{"formula": "trigonal Mo2STe3", "sg": "P3m1", "case": "ε_biax = +2% in the (0001) plane", "xc": "rev-vdW-DF2", "mean in-plane normal stress in the tension-positive convention [GPa]": 3.071}
{"formula": "hexagonal TaNbMo2Co12", "sg": "P-6m2", "case": "ε_biax = +1% in the (0001) plane", "xc": "PET-OMat-S (machine-learned potential)", "volume per atom [Å³ per atom]": 11.9}
{"formula": "hexagonal SbNbC2", "sg": "P6_3mc", "case": "at 1 GPa", "xc": "HSE06@PBE", "theoretical Eg [eV]": 0.71}
{"formula": "β′-AuZn", "experimental value": "volume 16.23 Å³/atom (diffraction)", "xc": "DFT (r2SCAN)", "volume per atom [Å³ per atom]": 15.7}
{"formula": "tetragonal SnCdS2", "sg": "P4/mmm", "case": "uniaxially strained by +2% along [100]", "xc": "DFT (r2SCAN)", "remark": "without LO-TO splitting", "ω_max(Γ) [cm⁻¹]": 193}
{"formula": "GeBi2Te4", "case": "two-dimensional crystal, uniaxial strain εyy = +0.8%, y in-plane and ⊥ shortest lattice vector", "xc": "DFT-PBE", "⟨dNN⟩ [angstrom]": 3.048, "thickness excluding van der Waals radii [angstrom]": 11.03, "shortest bond length from Ge to its first coordination sphere [angstrom]": 3.024, "maximum first-shell bond length around germanium [angstrom]": 3.032, "in-plane lateral strain [%]": -0.174}
{"formula": "AlN", "sg": "F-43m", "experimental value": "band gap 5.4 eV (zincblende, 298 K)", "xc": "DFT (LDA)", "theoretical Eg [eV]": 3.24}
{"formula": "Bi", "sg": "P4/nmm", "case": "at 1.5 GPa", "xc": "DFT-PBEsol", "⟨dNN⟩ [angstrom]": 3.195, "shortest bond length from Bi to its first coordination sphere [angstrom]": 3.195}
{"formula": "trigonal Zr2GeSiO8", "sg": "P3", "case": "uniaxially strained by +1.5% along [11-20]", "xc": "DFT-PBEsol", "CBM effective mass [m_0]": 0.79}
{"formula": "WSe3", "sg": "P4/nmm", "xc": "DFT-PBEsol", "remark": "doubtful: it relaxed to a cell whose proportions differ from the given one's by over 8%", "volume per atom [Å³ per atom]": 32.9}
{"formula": "rhombohedral Mg2PCl", "sg": "R3m", "xc": "hybrid DFT (HSE06)", "theoretical minimum vertical band gap [eV]": 1.003}
{"formula": "AlB2-type CrB2", "xc": "DFT-PBEsol", "Drude plasma energy ħω_p along the c axis [eV]": 6.509, "⟨ρλ⟩ (orientational average) [10⁻¹⁶ Ω m²]": 5.645, "ρλ figure of merit for basal-plane transport [10⁻¹⁶ Ω m²]": 6.792, "ρ0 × λ (∥ c) [10⁻¹⁶ Ω m²]": 4.220}
{"formula": "hexagonal LaOs3Si2", "sg": "P6/mmm", "case": "uniaxially strained by +2% along [11-20]", "xc": "PW91", "remark": "doubtful", "N(E) within ~0.2 eV of EF [states/eV per atom]": 0.883}
{"formula": "rhombohedral Al2PSb", "sg": "R3m", "xc": "GW (G0W0 from PBE)", "theoretical Eg [eV]": 1.14}
{"formula": "tetragonal KAgTe", "sg": "P4/nmm", "case": "uniaxially strained by +1.5% along [100]", "xc": "DFT-PBEsol", "theoretical Eg [eV]": 0.71}
{"formula": "tetragonal BaFe4Cu5Sn4", "sg": "I4/mcm", "xc": "DFT-PBE", "maximum local spin moment [μ_B]": 2.540}
{"formula": "tetragonal Cs2CuInBr6", "sg": "P4/mmm", "xc": "SevenNet-l3i5 (machine-learned potential)", "bulk modulus B0 [GPa]": 21}
{"formula": "monoclinic TaAs2", "sg": "C2/m", "xc": "DFT-PBEsol", "shortest bond length from Ta to its first coordination sphere [angstrom]": 2.652, "maximum first-shell bond length around tantalum [angstrom]": 3.373}
{"formula": "monoclinic AlIn2Ga3N6", "sg": "Cm", "case": "uniaxially strained by +0.5% along [100]", "xc": "DFT (LDA)", "theoretical minimum vertical band gap [eV]": 1.179}
{"formula": "tetragonal Eu2Au2Pb", "sg": "P4/mbm", "xc": "PBE+U", "magnetic moment per atom [μ_B/atom]": 2.88}
{"formula": "SnAsSe3", "case": "two-dimensional crystal", "xc": "DFT-PBEsol", "electron affinity χ [eV]": 4.49}
{"formula": "monoclinic TaSnTe4", "sg": "P2/m", "xc": "rVV10", "volume per atom [Å³ per atom]": 31.9}
{"formula": "cubic perovskite CsSnBr3", "case": "+1% biaxial strain parallel to (110), zero out-of-plane strain", "xc": "DFT (LDA)", "remark": "doubtful: the result may have an error that comes from the set-up or the analysis", "CBM effective mass [m_0]": 0.09}
{"formula": "Co2ZrSi6", "sg": "Immm", "xc": "PW91", "volume per atom [Å³ per atom]": 14.6}
{"formula": "beta-SbO2", "sg": "C2/c", "case": "+1.6% uniaxial strain along [001], other dimensions held", "experimental value": "unstrained SbO2 (Pna21): band gap 3.26 eV (powder, UV-vis absorption at room temperature)", "xc": "PBEsol+D3(BJ)", "theoretical Eg [eV]": 1.92}
{"formula": "rhombohedral Bi2RuFeO6", "sg": "R3", "case": "+6.75% shear, axes [1-100] and [0001]", "xc": "PET-OMat-S (machine-learned potential)", "elastic strain energy [meV per atom]": 6.857, "shear stress [GPa]": 2.498}
{"formula": "rhombohedral Fe3PtNi3", "sg": "R3m", "case": "ε_biax = +2.4% in the (0001) plane", "xc": "DFT (LDA)", "N(E) within ~0.2 eV of EF [states/eV per atom]": 1.086, "spin polarization around the Fermi energy [%]": -67.36, "maximum local spin moment [μ_B]": 2.775}
{"formula": "trigonal MgAg", "sg": "P3m1", "xc": "EAM (force field)", "Voigt–Reuss–Hill shear modulus [GPa]": 19.51, "E_Hill [GPa]": 52.87, "single-crystal elastic constant C11 [GPa]": 90.55, "single-crystal elastic constant C12 [GPa]": 55.37, "single-crystal elastic constant C13 [GPa]": 37.19, "single-crystal elastic constant C33 [GPa]": 106.6}
{"formula": "GaSb3As4", "sg": "R3m", "case": "on the lattice of GaAl3As4", "xc": "DFT (LDA)", "⟨dNN⟩ [angstrom]": 2.558, "mean bond length between the Sb site and its 4 nearest neighbours [angstrom]": 2.616}
{"formula": "tetragonal ScAlN2", "sg": "P4/mmm", "case": "ε_biax = -1% in the (110) plane", "xc": "DFT-PBE", "elastic strain energy [meV per atom]": 2.939, "mean in-plane normal stress in the tension-positive convention [GPa]": -4.542}
{"formula": "trigonal Al3AsSb2", "sg": "P3m1", "xc": "r²SCAN+D3(BJ)-ATM", "CBM effective mass [m_0]": 0.21}
{"formula": "murdochite-type Ni6MnO8", "xc": "PBE+U", "formation energy [eV per atom]": -1.38}